Computed values

At the PET-OMat-S (machine-learned potential) level, Sc7Mg (P-6m2) shows a mean atomic volume of 24.5 Å³ per atom. At the PW91 level, Co3Ir (Pm-3m) (keeping the TaCo3 lattice) (remark: doubtful) shows a mean magnitude of the group velocity on the Fermi surface of 2.779 10⁵ m/s. According to DFT-PBE, GaP (gallium phosphide) has a Poisson's ratio (Voigt–Reuss–Hill average) of 0.229, a hardness (Vickers, empirical estimate) of 7.670 GPa, a polycrystalline longitudinal elastic wave velocity vl of 6.012 km s⁻¹, a vt (polycrystal) of 3.562 km s⁻¹ and a θD from elastic constants of 426.5 K. In the lab, it shows a Poisson's ratio of 0.31 (single crystal), a Vickers hardness of 960 kgf/mm² (zincblende, single crystal, microhardness, square-based pyramid), a longitudinal speed of sound of 6.32 km/s (298 K), a transverse speed of sound of 3.75 km/s and a Debye temperature of 446 K (sphalerite). At the SevenNet-l3i5 (machine-learned potential) level, Pb3S2Se (I4/mmm) ((001) in-plane biaxial strain of +2.4%) shows a mean atomic volume of 29.2 Å³ per atom. At the GFN1-xTB (tight binding) level, CuPt-ordered Ga2PAs (uniaxially strained by +0.5% along [11-20]) shows a lowest optical-branch frequency at the BZ center (negative for an imaginary mode) of 58.73 cm^-1. At the HSEsol level, TiZrSr2O6 (Amm2) shows a calculated bandgap of 3.77 eV. According to HSE06@PBE, GeWO5 (I4mm) has a calculated bandgap of 3.75 eV. According to PBEsol+D4, BiAu2Cl (R3m) (remark: doubtful: it relaxed to a cell whose proportions differ from the given one's by over 8%) has a N(E) within ~0.2 eV of EF of 0.311 states/eV per atom and a mean magnitude of the group velocity on the Fermi surface of 5.703 10⁵ m/s. According to DFT (LDA), chalcopyrite CdGeAs2 (I-42d) (+1.5% biaxial strain in the (001) plane) (remark: without LO-TO splitting) has a highest-frequency Γ mode without LO–TO splitting of 261 cm^-1. Experiment gives CdGeAs2 (I-42d) a highest zone-centre phonon of 274 cm⁻¹ (at room temperature, by Raman scattering, on a slice of an ingot). According to DFT-PBE, InScYN3 (I4mm) has a mean atomic volume of 13.2 Å³ per atom. According to GFN1-xTB (tight binding), ZrMo3S8 (Pmm2) (remark: doubtful: it relaxed to a cell whose proportions differ from the given one's by over 8%) has an incompressibility of 52 GPa. According to DFT-PBEsol, In3BiO6 (R3) has an a-axis length of 5.653 Å, a lattice constant c of 14.73 Å, a volumetric mass density of 7.934 g cm⁻³ and a mean distance to the closest neighbouring atom of 2.161 Å. According to DFT-PBE, an isolated sheet of MoSSe (+0.8% in-plane uniaxial strain perpendicular to the shortest lattice vector) (remark: doubtful) has a directionally averaged hole effective mass (harmonic mean) of 4.157 m_e. At the DFT-r2SCAN level, Cs2AlGaS4 (C2) (+1.2% biaxial strain in the (001) plane) shows an a-axis length of 7.610 Å, a b-axis length of 12.52 Å, a lattice constant c of 5.830 Å, a volumetric mass density of 3.185 g cm⁻³, a mean distance to the closest neighbouring atom of 2.623 Å and a min. Al–1NN distance of 2.258 Å. According to DFT-PBE, NaCl-type indium arsenide has a N(E) within ~0.2 eV of EF of 0.564 states/eV per atom and a mean magnitude of the group velocity on the Fermi surface of 8.398 10⁵ m/s. At the BLYP level, δ′-niobium nitride (P6_3/mmc) (initially P63/mmc) shows a mean atomic volume of 11.4 Å³ per atom. Measurements on it find a volume of 10.55 Å³/atom (diffraction).